Calculated properties

## TiReSi, (10-10) film, about 8 Å thick (on the ordered crystal's own axes), with Co for the outermost Re
r2SCAN+SOC results
work function: 4.23 eV

## indium arsenide (space group I-4m2, #119), Cd_In center, under -1.5% of biaxial strain in the (001) plane, 25% Cd
DFT (LDA) results
calculated gap between filled and empty levels: 0.000 eV

## AlAs2Ga2P (space group P3m1, #156), (11-20) facet, 8.0 Å film
DFT-PBE results
ionization potential: 5.21 eV

## luzonite-type As4Ga3In, Sn_Ga center, 1 in 12
WC results
remark: doubtful: it includes the strain energy of another functional's geometry
substitution energy: 1.05 eV

## HfN4TiZr2 (space group R3m, #160), Ta_Zr center (site 1 of 2), 25% Ta
LAK results
density of states within about 0.4 eV of the Fermi level: 0.360 states/eV per atom

## Hg2S3Te6Zn7 (space group Cm, #8)
PET-OMat-S (machine-learned potential) results
bulk modulus: 45 GPa

## selenium (space group P3121, #152), Sb_Se center, 1 in 27
DFT (LDA) results
substitution energy: 0.00 eV

## Sn2Si2S4Te3Se, sheet
vdW-DF-C09 results
density of states within about 0.4 eV of the Fermi level: 0.260 states/eV per atom

## Ag3BiIn2O6 (space group C2/m, #12), (010) facet, 10.2 Å film
DFT-r2SCAN results
electron affinity: 3.34 eV

## GaAlAs2 (space group R3m), (11-20) surface, 10.0 Å film
DFT-PBEsol results
electron affinity: 4.48 eV

## Li2NbO6Ta (space group Fm-3m, #225)
MS2 results
remark: doubtful
hole mass (harmonic mean over directions): 1.619 m_e

## tetragonal Ba122 (space group I4/mmm, #139), (101) facet, 3.8 Å film
PW91 results
remark: doubtful
work function: 4.30 eV
observed: BaFe2As2 (122-type iron arsenide, I4/mmm): work function = 1.8 eV ((001) face, photoemission spectroscopy)

## GeSi15 (space group P3m1, #156), P_Si center (site 1 of 15), 1 in 45
rSCAN results
remark: doubtful
net spin moment of the cell: 0.225 μB
largest spin moment on one atom: 0.014 μB

## nickel, (001) facet, 6.9 Å film
DFT-PBEsol results
work function: 5.03 eV
observed: work function = 5.22 eV ((001) face)

## W2MoSi6 (space group C222), (001) surface, 6.6 Å film
DFT-PBEsol results
work function: 4.40 eV

## Si3H, sheet
DFT-HSE06 results
electron affinity: 3.44 eV

## Zr (space group Fm-3m), (001) surface, 9.1 Å film
DFT (LDA) results
density of states within about 0.2 eV of the Fermi level: 1.941 states/eV per atom

## cadmium antimonide (space group Pbca, #61)
DFT-PBE results
volume: 30.3 Å³ per atom
observed: volume = 28.46 Å³/atom (diffraction)

## FeB-type LaSi (space group Pnma), (010) surface, 4.0 Å film
DFT-r2SCAN results
ionization potential: 2.62 eV

## As3Cl3Mn2P2 (space group P31m, #157)
rev-vdW-DF2 results
calculated band gap: 0.00 eV

## AlCu12NiTi2 (space group Fmm2, #42)
SCAN results
remark: doubtful: it includes the strain energy of another functional's geometry
energy of mixing from TiCu6Al and TiCu6Ni in the Pmm2 structure: 2.656 meV/atom

## Au3CdPb (space group P3m1, #156)
MACE-MPA-0 (machine-learned potential) results
volume: 23.1 Å³ per atom

## HfN2Ti (space group P4/mmm, #123), Ti_Hf (q = 0) center, 32-atom cell
DFT-PBE results
density of states within about 0.4 eV of the Fermi level: 0.415 states/eV per atom

## MgPbS6Zr2 (space group Pm, #6), Pb_i (q = 0) center, 30-atom cell
GLLB-SC results
remark: doubtful
calculated widest gap near the Fermi level: 1.067 eV